Ta2VC3 (C2/c, No. 15); PET-MAD-S 1.6 (machine-learned potential); volume 10.5 Å³/atom
B2 RuAl (Pm-3m), +1.5% biaxial strain in the (111) plane; PBEsol (remark: without LO-TO splitting); top zone-centre optical mode 333 cm⁻¹
HfTi2SiO8 (Pmmm, No. 47); PBE; electron effective mass 0.86 m₀
GeSi2O6 (C2, No. 5), uniaxial strain ε = +1.5% along [001]; PBE; computed VBM–CBM gap 4.54 eV
CaMn2As2O10 (Fddd, No. 70); r²SCAN; net magnetic moment μ 0.40 Bohr magnetons per atom
HfO2 (Pa-3, No. 205); PBEsol (remark: doubtful); elastic stiffness constant C11 423.2 GPa
MgZnGe2O6 (R3); PBEsol; volume 9.9 Å³/atom
TiCo (Pm-3m, No. 221), (001)-plane biaxial strain: -3%; LDA (remark: not the ground state); volume 12.1 Å³/atom
defect chalcopyrite CdGa2Se4 (I-4, No. 82); rSCAN; computed direct gap Eg,dir 1.925 eV; vs measured: smallest direct gap 2.5 eV (direct, photoconductivity)
MoVTe4 (P-6m2, No. 187), (0001)-plane biaxial strain: +1.5%; PBE; DOS within ~0.2 eV of EF 0.265 states/eV per atom; spin polarization P close to the Fermi level -41.13 %; maximum atom-resolved spin moment 0.850 μB
Sc4TiN4P (Cm, No. 8), (100) in-plane biaxial strain of -4.5%, no out-of-plane cell relaxation; MACE-MPA-0 (machine-learned potential); E_strain 67.64 meV atom⁻¹; mean in-plane stress (negative in compression) -22.56 GPa
TaNbAl10 (P312, No. 149), (0001)-plane biaxial strain: +2.25%; rev-vdW-DF2; volume 16.7 Å³/atom
InGa3Se2S2 (P3m1, No. 156), (0001)-plane biaxial strain: +3.6%; HSEsol; computed direct gap Eg,dir 0.940 eV
ZnO, isolated sheet; MACE-MPA-0 (machine-learned potential) (remark: without LO-TO splitting); top zone-centre optical mode 370 cm⁻¹
tausonite (SrTiO3), (111)-plane biaxial strain: +1%; rigid-ion Morse (force field); volume 12.3 Å³/atom; vs measured: unstrained SrTiO3 (Pm-3m): volume 11.91 Å³/atom (diffraction)
CaHfLi2Sn4 (P4/mmm, No. 123); PET-OMAD-S (machine-learned potential); volume 21.7 Å³/atom
Zn6SeTe5 (P3m1); HSE06@PBE; computed VBM–CBM gap 1.55 eV
W3Mo2Si10 (Fmmm), +2.4% shear strain between [100] and [001]; r²SCAN; average nearest-neighbor distance 2.586 Å; shortest Si–neighbor distance in the first coordination shell 2.573 Å; longest center-to-vertex distance in the Si coordination polyhedron 2.633 Å
CuFeZr2O6 (R3, No. 146); MACE-MPA-0 (machine-learned potential); B0 152 GPa
Li4CaCdGe2 (R-3m, No. 166); SevenNet-0 (machine-learned potential); volume 17.9 Å³/atom
FeNiB2 (Pmn21, No. 31), (001)-plane biaxial strain: +2%; PET-OMAD-S (machine-learned potential); volume 7.9 Å³/atom
Zr2HfSe6 (I4/mmm, No. 139), at p = 6 GPa; PBEsol; volume 21.6 Å³/atom
SbVC2 (P63mc); PBE (remark: doubtful: it includes the strain energy of another functional's geometry); heat of formation 0.72 eV per atom
face-centered cubic Ir; PBEsol; DOS within ~0.2 eV of EF 0.958 states/eV per atom; average Fermi velocity 7.604 10⁵ m/s; polarization-averaged intraband plasma energy 10.44 eV; ρ0λ averaged over transport directions 3.741 10⁻¹⁶ Ω m²; vs measured: Ir (Fm-3m): product of resistivity and mean free path 3.8 10⁻¹⁶ Ω m² (film, 295 K, by Fuchs' model, Fuchs-Sondheimer fit of resistivity against thickness)
half-Heusler TiNiSi, (110)-plane biaxial strain: -1.2%; PBE; E_strain 4.588 meV atom⁻¹; mean in-plane stress (negative in compression) -4.053 GPa
MgZnO2 (Ima2, No. 46), +2.25% [010] uniaxial strain, lateral dimensions fixed; vdW-DF-C09; harmonic mean of the directional hole effective masses 0.780 m₀; E_strain 3.587 meV atom⁻¹; uniaxial stress (+ tensile, − compressive) 4.261 GPa
GeSi5N8 (R-3m, No. 166), at p = 1.5 GPa; PBE; relative volume change -0.529 %
rock salt MgS; HSE06@PBE; computed VBM–CBM gap 3.86 eV
PbSiS4 (P-4m2), on the lattice of GeSiS4; HSEsol; computed direct gap Eg,dir 1.622 eV
Co4GeSi3 (R3, No. 146), +2% [1-100] uniaxial strain, lateral dimensions fixed; MACE-MPA-0 (machine-learned potential); E_strain 5.111 meV atom⁻¹; uniaxial stress (+ tensile, − compressive) 7.099 GPa
InGaAlN3 (P3m1, No. 156); SevenNet-l3i5 (machine-learned potential); volume 12.8 Å³/atom
SnPbSeTe (Pm); LDA; volume 29.1 Å³/atom